Computed values

PBEsol, with the gap widened to HSE06's run on delafossite AgAlO2 (R-3m, rhombohedral), carriers: holes finished: electronic permittivity with the gap widened to HSE06's = 5.1, static permittivity with the gap widened to HSE06's = 9.6
r2SCANh run on Bi4W2O11Te (P2/c) finished: computed band gap = 0.98 eV
HSE06 run on TlF (Cmcm, orthorhombic) finished: computed least direct gap = 3.15 eV
r2SCAN+rVV10 run on Ga2Sn2Ge (I-4, tetragonal) finished: energy of formation = 0.14 eV per atom
r2SCAN+rVV10 run on Ca4(O2)F6(111) (Cmmm, orthorhombic) finished: surface energy = 0.64 J/m²
r2SCAN+rVV10 run on NaAcS2 (I41/amd, tetragonal) finished: energy of formation = -2.11 eV per atom
phonons alone in r2SCAN, at 300 K run on Hf2Si3 (Pmmn) finished: mean free path of electrons at 300 K in r2SCAN = 10.1 nm
r2SCAN run on AgMnSe2 (P3m1) finished: largest atomic moment = 3.98 μB, magnetisation = 0.54 T, size of the spin polarisation at Fermi level = 100 %, lead of parallel spins over the best other order = 18 meV per magnetic atom
r2SCAN run on BaZn3O4 (Cmcm, orthorhombic) finished: volume = 12.8 Å³ per atom
r2SCAN run on Hf2O(011) (Pnnm, orthorhombic) finished: work function = 3.86 eV
r2SCAN run on Li6LaAs3(10-17) (R-3m, rhombohedral) finished: surface energy = 0.69 J/m²
r2SCAN run on Mn3Be2Ge3 (Cmcm, orthorhombic) finished: net moment = 0.00 μB per atom
r2SCANh run on KBiTa4O4F16 (Pnn2, orthorhombic) finished: electronic permittivity = 2.51, lowest optical vibration at Γ = 10 cm⁻¹, highest vibration at Γ, with the longitudinal shift = 975 cm⁻¹
HSE06, with r2SCAN's spin-orbit correction run on orthorhombic perovskite LaGaO3, wavelength: 193, thickness: 2000, diameter: 50, bias: 3, gap: HSE06, bands: hse06 finished: computed band gap in the photodiode = 5.45 eV
r2SCAN run on Li2Sc2CO2 (R-3m) finished: shear modulus = 106 GPa, Young's modulus = 253 GPa
r2SCAN run on Sb2Se5 (Ama2, orthorhombic) finished: electronic permittivity by r2SCAN = 8.64
r2SCAN run on AgIn2 (Cmce, orthorhombic), no spin finished: density = 8.04 g/cm³, cohesive energy = 2.61 eV/atom, states at Fermi level = 0.341 per eV per atom
HSE06+D3 run on Al2Si13P2S2 (P-4m2) finished: net moment = 0.00 μB per atom
Boltzmann equation in r2SCAN run on MgBeSi2As4 (I-4, tetragonal), temperature: 300 finished: mean lattice thermal conductivity in r2SCAN at 300 K = 30.6 W/(m K), lattice thermal conductivity in its worst direction at 300 K by the Boltzmann equation in r2SCAN = 29.47 W/(m K), ratio of the best direction's lattice thermal conductivity to the worst's at 300 K by the Boltzmann equation in r2SCAN = 1.06, mean width of the phonons, as a share of their frequency, at 300 K by the Boltzmann equation in r2SCAN = 0.41 %, share of the lattice thermal conductivity that is tunnelling between modes at 300 K by the Boltzmann equation in r2SCAN = 0.24 %
r2SCAN+rVV10 run on RuAs4 (P21/c) finished: energy of formation = -0.22 eV per atom
HSE06 run on BaGeAs2O6 (R-3, rhombohedral) finished: volume = 14.4 Å³ per atom
r2SCAN run on AgHg2PO4 (Pbam, orthorhombic) finished: net moment = 0.00 μB per atom
HSE06 run on Zn2PdAuO4 (P2/m, monoclinic) finished: volume = 12.9 Å³ per atom
HSEsol run on cinnabar-type HgSe (remark: without LO-TO splitting) finished: top optical phonon = 230 cm⁻¹ [lab value: HgSe (F-43m): highest zone-centre phonon = 133 cm⁻¹ (90 K, Raman scattering)]